Calculated properties

When NaV2O5 (Pmmn) is calculated with GGA-PBEsol, the net magnetization is 0.12 Bohr magnetons per atom.
As measured, FeCl2 (R-3m) has a saturation moment per atom of 1.467 μB (single crystal, in a saturating field, 4.2 K, saturation magnetisation above the metamagnetic transition). When FeCl2 (Pnn2, orthorhombic) is calculated with optB88-vdW, the net magnetization is 0.00 Bohr magnetons per atom.
When NaCoO2 (Pmmn, orthorhombic) is calculated with WC+U, the net magnetization is 0.87 Bohr magnetons per atom.
We ran GGA-PBE on Fe3Co2Pt (Cmmm, orthorhombic) and found that its net magnetization is 2.07 Bohr magnetons per atom.
We ran SCAN on TiHf2VO8 (P2, monoclinic) (in the unit cell of TiHf2NbO8) and found that its net magnetization is 0.08 Bohr magnetons per atom.
We ran GGA-PBE on Be3MnAu3Li (R3, rhombohedral) and found that its net magnetization is 0.00 Bohr magnetons per atom.
We ran r²SCAN on Cr4Sn2O9F2 (C2/m, monoclinic) and found that its net magnetization is 0.47 Bohr magnetons per atom.
When Na2MnGeS4 (I-42m) (-1.2% biaxial strain in the (110) plane) is calculated with GGA-PBEsol, the net magnetization is 0.00 Bohr magnetons per atom.
Experimentally, NiPt (disordered, Fm-3m) has a saturation moment per atom of 0.25 μB (disordered, vibrating sample magnetometer). We ran GGA-PBEsol on NiPt (R-3m, rhombohedral) and found that its net magnetization is 0.51 Bohr magnetons per atom.
We ran GGA-PBEsol on NiCrO4 (Pnma, orthorhombic) (remark: doubtful) and found that its net magnetization is 0.33 Bohr magnetons per atom.
In the lab, VFeO3 (phase not stated) shows a saturation moment per atom of 0.03 μB (4.2 K, at 11 kG, weak net moment, vibrating coil magnetometer). When VFeO3 (R32) is calculated with GGA-PBE, the net magnetization is 0.96 Bohr magnetons per atom.
When FeNiP (Pm, monoclinic) is calculated with GGA-PBEsol, the net magnetization is 0.37 Bohr magnetons per atom.
We ran PBE+U on MnPd3O4 (Pm-3n, cubic) and found that its net magnetization is 0.00 Bohr magnetons per atom.
When MnMoGe2 (P21, monoclinic) (biaxially strained by -2% in the (001) plane) is calculated with GGA-PBE, the net magnetization is 0.61 Bohr magnetons per atom.
We ran GGA-PBEsol on TiV3O8 (Cmmm, orthorhombic) and found that its net magnetization is 0.25 Bohr magnetons per atom.
We ran GGA-PBEsol on Fe7Co5Ni2 (P2/m, monoclinic) and found that its net magnetization is 2.05 Bohr magnetons per atom.
We ran GGA-PBEsol on ThCo3 (R-3m, rhombohedral) (biaxially strained by +0.5% in the (0001) plane) and found that its net magnetization is 0.16 Bohr magnetons per atom.
When Na3Cr6Ag2O12 (P-1, triclinic) is calculated with PBE+U, the net magnetization is 0.74 Bohr magnetons per atom.
We ran SCAN on ZrCuSiAs-type LaMnAsO (P4/nmm) (at 4 GPa) and found that its net magnetization is 0.00 Bohr magnetons per atom.
When CoAuIn2 (Cmmm, orthorhombic) (biaxially strained by +2% in the (100) plane) is calculated with GGA-PBE (remark: doubtful), the net magnetization is 0.29 Bohr magnetons per atom.
When Sr2ZrRuO6 (I4/m, tetragonal) (biaxially strained by -4.5% in the (001) plane) is calculated with GGA-PBEsol, the net magnetization is 0.20 Bohr magnetons per atom.
When Na2Zr2MnF14 (C2/m, monoclinic) is calculated with r²SCAN, the net magnetization is 0.16 Bohr magnetons per atom.
When V6GaSn (Pm-3, cubic) (FM state) is calculated with PW91, the net magnetization is 0.23 Bohr magnetons per atom.
When Cr (I-43m, cubic) is calculated with DFT-LDA, the net magnetization is 0.00 Bohr magnetons per atom.